Simulation summary

rock-salt AgBr (Fm-3m) by HSE06@PBE -> calculated band gap 1.94 eV [experiment: band gap = 2.5 eV (powder, UV-vis diffuse reflectance)]
wurtzite boron nitride, under an applied pressure of 8 GPa by HSE06@PBE -> calculated band gap 6.54 eV [experiment: BN (hexagonal, P63/mmc) at ambient pressure: band gap = 6.5 eV (approximate)]